compound & space group & theory & volume per atom [Å³ per atom] & experiment \\
\hline
witherite (BaCO3) & Pnma & GGA-PBE & 16 & volume = 15.23 Å³/atom (298 K, diffraction) \\
Zn$_{2}$SiO$_{4}$ & R$\bar{3}$ & optB86b-vdW & 13 & volume = 12.52 Å³/atom (diffraction) \\